Calculated properties

[PET-OMat-S (machine-learned potential)] Nb3V2CN4 (R-3m): formation energy = -0.83 eV per atom
[WC] orthorhombic TaNbNi6 (Pmm2), ε_biax = -0.75% in the (100) plane: density of states within about 0.2 eV of the Fermi level = 0.643 states/eV per atom
[GGA-PBEsol] tetragonal Pb2HfTiO6 (P4mm) (remark: doubtful): volume = 13.3 Å³ per atom
[GGA-PBEsol] monoclinic Ge4SSeTe2 (Pm), ε_biax = -1.6% in the (001) plane (remark: doubtful: the gap is so narrow that the bands may be crossed or inverted): theoretical smallest direct gap = 0.473 eV
[MACE-MPA-0 (machine-learned potential)] trigonal Ge3Si (P3m1), ε_biax = +1.2% in the (0001) plane: lowest optical phonon at the zone centre (negative if imaginary) = 62.04 cm⁻¹
[GGA-PBE] InGa2P2Sb (P3m1): density of states within about 0.2 eV of the Fermi level = 0.146 states/eV per atom
[GGA-PBE] B1 lead selenide: volume = 30.0 Å³ per atom [observed: volume = 28.45 Å³/atom (120 K, diffraction)]
[LDA] rhombohedral InGaSe2 (R3m): formation energy = -0.51 eV per atom
[PW91] InGa2AlO6 (R3), +1% biaxial strain in the (0001) plane: mean electron effective mass = 0.22 electron masses
[GGA-PBEsol] Fe3Ge (Pm-3m), -1% uniaxial strain along [110]: density of states within about 0.2 eV of the Fermi level = 0.756 states/eV per atom, mean Fermi velocity = 2.397 10⁵ m/s, spin polarisation near the Fermi level = -62.36 %, largest spin moment on one atom = 2.114 μB, energy relative to the unstrained cell = 0.802 meV/atom, uniaxial stress, positive in tension = -2.161 GPa [observed: unstrained Fe3Ge (Pm-3m): ordered moment = 2.2 μB (for Fe, magnetization and Mossbauer spectroscopy)]
[rev-vdW-DF2] hexagonal boron nitride (P-6m2), ε_biax = -0.8% in the (0001) plane: volume = 8.7 Å³ per atom [observed: unstrained BN (F-43m): volume = 5.91 Å³/atom (diffraction)]
[r²SCAN] orthorhombic SbTaO4 (Cmmm) (remark: doubtful: it includes the strain energy of another functional's geometry): formation energy = -2.15 eV per atom
[PBE+D3(BJ)] rhombohedral Al2PBr (R3m), at the lattice parameters of Ga2PBr: bulk modulus = 23 GPa
[optB88-vdW] orthorhombic PbSnTe2 (Pmma) (remark: doubtful): density of states within about 0.2 eV of the Fermi level = 0.064 states/eV per atom
[LDA] rhombohedral BiRuO3 (R3c), ε_biax = -0.8% in the (0001) plane: density of states within about 0.2 eV of the Fermi level = 0.620 states/eV per atom, energy relative to the unstrained cell = 1.920 meV/atom, mean in-plane stress, positive in tension = -3.338 GPa
[PET-OMAD-S (machine-learned potential)] rutile WO2 (P42/mnm): elastic constant C44 = 127.6 GPa, Poisson's ratio (Hill average) = 0.296